Computed values

## ZrTi6Sn2Si2 (R3m)
r²SCAN results
volume: 17.7 A^3/atom

## WNi2Cu (P4/mmm)
r²SCAN results
volume: 12.1 A^3/atom

## HgZn4Te5 (I-4m2)
GGA-PBEsol results
volume: 29.2 A^3/atom

## BaCaMg4Au6 (I4/mmm)
r²SCAN results
volume: 20.7 A^3/atom

## Pd2AuZn (P4/mmm)
r²SCAN results
volume: 15.1 A^3/atom

## Au3CuIn2Sn6 (P-3m1)
GGA-PBEsol results
volume: 23.8 A^3/atom

## cesium copper tribromide (I4/mmm)
GGA-PBEsol results
volume: 29.2 A^3/atom
expt.: CsCuBr3 (C2221): volume 30.98 Å³/atom (diffraction)

## ZrWSi (Fmmm)
PET-MAD-S 1.6 (machine-learned potential) results
volume: 17.2 A^3/atom

## Cd3HgTe4 (Amm2)
MS-PBEl results
volume: 37.4 A^3/atom

## In3P2As (I-4m2)
GGA-PBEsol results
volume: 26.3 A^3/atom

## ScRhGe (P-62m)
SevenNet-l3i5 (machine-learned potential) results
volume: 16.7 A^3/atom

## ScVP2O8 (C2/m)
r²SCAN results
volume: 11.2 A^3/atom

## TiPdGe (P63mc)
GGA-PBEsol results
volume: 15.6 A^3/atom
expt.: TiPdGe (P-62m): volume 15.52 Å³/atom (293 K, diffraction)

## Zr6Co4AgAu (I4/mmm)
r²SCAN results
volume: 17.2 A^3/atom

## BaSrPtO3 (C2/m)
r²SCAN results
volume: 16.4 A^3/atom

## InSnGaTe3 (Fmm2)
r²SCAN+SOC results
volume: 29.5 A^3/atom

## digallium pentatelluride (C2/m)
BEEF-vdW results
volume: 35.0 A^3/atom

## NaLi2AgIn2Ga2S8 (C2)
PET-OMAD-S (machine-learned potential) results
volume: 22.4 A^3/atom

## Nb2C (P-3m1)
optB86b-vdW results
volume: 14.1 A^3/atom

## MgMn2O8 (P-3m1)
PET-OMat-S+D3(BJ) (machine-learned potential) results
volume: 14.1 A^3/atom

## Nb2TiVO8 (Cmmm)
GGA-PBEsol results
volume: 10.9 A^3/atom

## Sc2Ru3Al (Cmmm)
PET-OMat-S (machine-learned potential) results
volume: 15.6 A^3/atom

## Ti3S2SeTe3 (R3)
r²SCAN+D3(BJ) results
volume: 23.6 A^3/atom

## Sr2NiRu3Ge4 (C222)
HSEsol results
volume: 18.2 A^3/atom